DFT results

compound; space group; case; experimental value; functional; remark; result
Sc2Ge2Se5; No. 164; -; -; HSE06; -; computed Eg 1.2 eV
GeSi2O6; No. 5; +2.4% biaxial strain in the (010) plane; -; rigid-ion Morse (force field); -; "energy difference ΔE with respect to the unstrained lattice 4.153 meV per atom; half-trace of the in-plane stress tensor (compression negative) 1.964 GPa"
delafossite CuTaN2; R-3m; -; volume = 12.38 Å³/atom (293 K, diffraction); MACE-MPA-0 (machine-learned potential); -; cell volume per atom 13 Å³ per atom
lanarkite-type dilead molybdate; -; +1% uniaxial strain along [010]; unstrained Pb2MoO5 (C2/m): volume = 16.98 Å³/atom (diffraction); PBE; -; cell volume per atom 19 Å³ per atom
Ca2Hf2SiCl5; No. 71; -; -; PET-OMat-S (machine-learned potential); -; cell volume per atom 24 Å³ per atom
Hf3GeO8; No. 123; -; -; MACE-MPA-0 (machine-learned potential); -; cell volume per atom 11 Å³ per atom
PbAl2ZrO6; No. 121; -; -; revTPSS; -; computed Eg 1.9 eV
α-quartz silica; -; -; volume = 13.03 Å³/atom (diffraction); SevenNet-0 (machine-learned potential); -; cell volume per atom 13 Å³ per atom
Li2Cu2NCl; No. 71; +1.5% biaxial strain in the (010) plane; -; PBE0; -; computed lowest direct bandgap 3.420 eV
α-aluminum fluoride; -; at 4 GPa; AlF3 (R-3c) at ambient pressure: a = 4.931, c = 12.446 Å (powder X-ray diffraction), density = 3.07 g/cm³ (288 to 298 K); PBE; -; "length of lattice vector a 4.815 angstrom; c 12.57 angstrom; density 3.313 g cm⁻³; mean nearest-neighbour distance 1.812 angstrom; minimum first-shell distance around Al 1.812 angstrom; maximum distance from Al to its first-shell neighbors 1.812 angstrom"
Pb4SSe3; Pmm2; started as Pm; -; MS2; -; computed Eg 0.4 eV
GeSi3; No. 26; +4.5% shear strain between [001] and [100]; -; PBEsol; -; softest optical mode frequency at q = 0 (negative if unstable) 70.12 cm-1
AgGaHf2O6; P4/mmm; -; -; MACE-MPA-0 (machine-learned potential); -; softest optical mode frequency at q = 0 (negative if unstable) -199.4 cm-1
MnCu2; No. 62; +4.5% uniaxial strain along [100], other dimensions held; -; PBE; -; computed Eg 0.0 eV
ReSTe; No. 216; -; -; PET-MAD-S 1.6 (machine-learned potential); -; "longitudinal wave speed cL in a polycrystal 3.862 km s⁻¹; polycrystalline transverse sound velocity 2.149 km s⁻¹; Debye temperature derived from elastic moduli 257.0 K"
Ga3As2Sb; No. 156; +1% biaxial strain in the (0001) plane; -; PET-MAD-S 1.6 (machine-learned potential); -; cell volume per atom 25 Å³ per atom
CoAu2Cu3; P2/m; +1% biaxial strain in the (001) plane, other dimensions held; -; PBE; -; "DOS near EF (about ±0.2 eV) 0.621 states/eV per atom; spin polarization around the Fermi energy -53.16 %; maximum site-projected spin moment 1.675 μB; half-trace of the in-plane stress tensor (compression negative) 3.224 GPa"
MoTe2; P21/m; -1.6% biaxial strain in the (001) plane; unstrained MoTe2 (P63/mmc): volume = 24.96 Å³/atom (diffraction); LDA; -; cell volume per atom 25 Å³ per atom
BiSbS3; -; isolated sheet; -; HSE06@PBE; doubtful; ionization potential 6.5 eV
zinc-blende GaBi; F-43m; -; -; PET-MAD-S 1.6 (machine-learned potential); -; bulk modulus B0 43 GPa
Cd3PbS4; No. 221; -; -; MS2; doubtful: it includes the strain energy of another functional's geometry; E_f -0.5 eV/atom
TaW4GeSi9; No. 107; +1% biaxial strain in the (001) plane; -; PBE; -; lattice strain Δd/d0 of the (001) planes -0.376 %
Ti3SnS8; -; isolated sheet; -; PBEsol; doubtful; DOS near EF (about ±0.2 eV) 0.081 states/eV per atom
Hf3ZrTa2N6; No. 5; +2.4% uniaxial strain along [001]; -; PET-OMAD-S (machine-learned potential); -; "energy difference ΔE with respect to the unstrained lattice 6.358 meV per atom; σ_uniaxial (tensile > 0) 7.583 GPa"